First-principles data

When FeNiB2 [Pmc21] (-2.25% uniaxial strain along [100]) is calculated with PBE, the volume is 7.9 Å^3/atom.

We ran CHGNet 0.3.0 (machine-learned potential) on PdCo2NiO4 [P2/m] (-1.5% biaxial strain in the (100) plane) and found that its volume is 10.4 Å^3/atom.

We ran MACE-MPA-0 (machine-learned potential) on GaSb (gallium(III) antimonide) and found that its volume is 29.8 Å^3/atom.

We ran PET-OMat-S (machine-learned potential) on SnGe [I212121] and found that its volume is 30.0 Å^3/atom.

We ran r2SCAN on Hg5S3SeTe [Imm2] and found that its volume is 28.6 Å^3/atom.

We ran GFN1-xTB (tight binding) on Al1 As2 Ga1 [P3m1, No. 156] and found that its volume is 22.8 Å^3/atom.

When La2 Lu1 O6 Y1 [P3m1, No. 156] (P3m1 ordering, 40% unlike pairs) is calculated with PBE, the volume is 15.0 Å^3/atom.

We ran PBE on Ag1 Cl6 Cs2 Sc1 [P4/mmm, No. 123] and found that its volume is 31.0 Å^3/atom.

When Al (aluminium) is calculated with PBE, the volume is 16.5 Å^3/atom. In the lab, it shows a volume of 16.60 Å³/atom (diffraction).

We ran PBE on As1 Ba1 I1 Pb1 [Pmm2, No. 25] and found that its volume is 51.3 Å^3/atom.

When Cd1 Mg1 O3 Zn1 [P21, No. 4] is calculated with PBEsol (remark: doubtful: it relaxed to a cell whose proportions differ from the given one's by over 8%), the volume is 13.1 Å^3/atom.

We ran PBEsol on B2 Co1 Fe1 [Pmn21, No. 31] (-1.5% [010] uniaxial strain) and found that its volume is 7.6 Å^3/atom.

We ran r2SCAN+D3(BJ) on CuF2 (cupric fluoride) [Pbca, No. 61] (+0.5% [100] uniaxial strain) and found that its volume is 10.8 Å^3/atom. When unstrained CuF2 (P21/c) is measured, the volume is 11.57 Å³/atom (diffraction).

We ran rev-vdW-DF2 on B5 In3 N8 [Pmm2, No. 25] (P = 1 GPa) and found that its volume is 11.1 Å^3/atom.

We ran PBE+U on C2 Gd1 K1 O6 [C2/c, No. 15] and found that its volume is 14.0 Å^3/atom.

We ran SevenNet-l3i5+D3(BJ) (machine-learned potential) on NiAs-type BaO [P63/mmc] and found that its volume is 21.0 Å^3/atom.